Calculated properties

With r²SCAN, we obtain for PbSn3Se4 (Cmmm, orthorhombic) an a-axis lattice constant of 8.567 Å, a cell length b of 12.11 Å, a length of lattice vector c of 4.284 Å, a theoretical density of 6.569 g/cm³, an average nearest-neighbor distance of 3.012 Å and a mean nearest-neighbour (NN) distance of selenium for a coordination number of 6 of 3.029 Å.
With HSE, we obtain for ordered Mg3Al0.5In0.5 (P4/mmm, tetragonal) an average volume per atom of 21.7 Å^3/atom.
With TASK, we obtain for Zn4SeS3Br4 (P1, triclinic) a calculated minimum direct band gap of 3.150 eV.
With r²SCAN, we obtain for Au2SbAsS4 (P1, triclinic) an a-axis lattice constant of 5.663 Å, a cell length b of 6.420 Å, a length of lattice vector c of 6.498 Å, a theoretical density of 5.656 g/cm³, an average nearest-neighbor distance of 2.304 Å and a smallest first-neighbour distance of sulfur of 2.278 Å.
Calculations on Si3CN4 (Pm, monoclinic) with HISS yield a calculated VBM–CBM gap of 2.56 eV.
Calculations on ordered Ge0.5Si5.5C (R3m, rhombohedral) (-2.4% uniaxial strain along [0001]) with r²SCAN (remark: without LO-TO splitting) yield a highest Γ-point phonon frequency of 762 cm-1.
With r2SCAN+SOC, we obtain for NbTiSi2 (Amm2, orthorhombic) a formation energy per atom of -0.71 eV atom⁻¹.
With r²SCAN, we obtain for ordered Sc0.25Ga0.25Al0.5N (P3m1, trigonal) (-1% uniaxial strain along [0001]) a total energy per atom referenced to zero strain of 1.020 meV per atom and a tension-positive uniaxial stress of -2.581 GPa.
With GGA-PBEsol, we obtain for Zn3GeAl (P63mc, hexagonal) (remark: without LO-TO splitting) a highest Γ-point phonon frequency of 269 cm-1.
With PET-OMAD-S (machine-learned potential), we obtain for ordered Sr0.5Ca0.5CdSn (P3m1, trigonal) an elastic modulus C44 of 35.51 GPa, a polycrystalline Poisson's ratio ν (Hill average) of 0.221, a polycrystalline longitudinal sound velocity of 3.726 km/s, an aggregate shear-wave velocity VS of 2.230 km/s and a Debye temperature from elastic constants of 245.8 K.
Calculations on RbNa2H3 (Immm, orthorhombic) with DFT-LDA yield a Debye temperature from elastic constants of 340.3 K.
With DFT-LDA, we obtain for InGaS3 (Cmc21) (+0.75% biaxial strain in the (010) plane) a calculated minimum direct band gap of 1.510 eV. Measurements on unstrained InGaS3 (P61) find a band gap of 2.73 eV (imaging spectroscopic ellipsometry).
With r²SCAN, we obtain for Lu2S2O6ClF (Pm, monoclinic) an average volume per atom of 17.6 Å^3/atom.
With GGA-PBEsol, we obtain for Ba2MgF6 (P-3m1) a formation energy per atom of -3.76 eV atom⁻¹.
With evGW0@PBEsol, we obtain for ordered In0.5Al0.5BP2 (Pmm2, orthorhombic) (at 2.5 GPa) a calculated minimum direct band gap of 1.093 eV.
With mBJ, we obtain for ordered BeS0.5Te0.5 (I-42d, tetragonal) a reciprocal of the direction-averaged inverse hole effective mass of 0.674 m0.
Calculations on Na2ZnSiS2Se2 (Fmm2) (-1.2% biaxial strain in the (010) plane) with SCAN0 yield a calculated VBM–CBM gap of 3.03 eV.
With SevenNet-l3i5 (machine-learned potential), we obtain for Nb4InC2O (P-6m2) an average volume per atom of 14.1 Å^3/atom.
Calculations on ordered Sr1.5Ca0.5Rh3Zn (R3m, rhombohedral) with r²SCAN yield an electronic DOS in a window of about ±0.4 eV centered on the Fermi energy of 0.807 states/eV per atom, a highest Gamma-point phonon wavenumber of the calculated cell of 221.7 cm-1 and an enthalpy of mixing ΔH_mix from the R-3m end members Sr2Rh3Zn and Ca2Rh3Zn of 5.218 meV per atom.
With GGA-PBEsol, we obtain for TaW2MoP4 (Amm2, orthorhombic) a room-temperature resistivity of 20.5 μΩ-cm.
With r²SCAN, we obtain for cubic aluminium phosphide (+1.2% uniaxial strain along [111]) an εs of 9.5. When unstrained AlP (zincblende, F-43m) is measured, the static permittivity is 9.8.
Calculations on Nb4Co5Ir3 (P2/m, monoclinic) with HSE12s (remark: doubtful: the cell and its end members may not have kept one structure) yield an enthalpy of mixing ΔH_mix from the Fd-3m end members NbCo2 and NbIr2 of -819.7 meV per atom.
With MACE-MPA-0 (machine-learned potential), we obtain for Eu3Mg2Cu2P4 (P-3m1, trigonal) (on the lattice of Ba3Mg2Cu2P4) (remark: without LO-TO splitting) a highest Γ-point phonon frequency of 280 cm-1.
Calculations on SrPd2Al3 (P6/mmm, hexagonal) with GGA-PBEsol yield an average volume per atom of 18.5 Å^3/atom.